rVV10 predicts that InSe (space group C2/m) (-0.75% biaxial strain in the (100) plane) (remark: doubtful: it relaxed to a cell whose proportions differ from the given one's by over 8%) has a strain-induced change in total energy of 0.513 meV atom⁻¹ and a half-trace of the in-plane stress tensor (compression negative) of -0.398 GPa.

DFT-PBEsol predicts that AlNiP (space group P63/mmc, #194) has an electronic DOS in a window of about ±0.2 eV centered on the Fermi energy of 0.469 states/eV per atom.

MACE-MPA-0 (machine-learned potential) predicts that SrMg2Sn2 (space group I4/mmm, #139) (under uniaxial strain of +2.4% in the [110] direction, other dimensions fixed) has a strain-induced change in total energy of 2.717 meV atom⁻¹ and a stress along the uniaxial loading direction (positive for tension) of 1.220 GPa.

DFT-HSE06 predicts that full-Heusler MnFe2Si ((110)-plane biaxial strain: -1.6%) has a net magnetic moment μ of 2.27 μB/atom. When unstrained MnFe2Si (Fm-3m) is measured, the saturation moment per atom is 0.575 μB (saturation magnetization).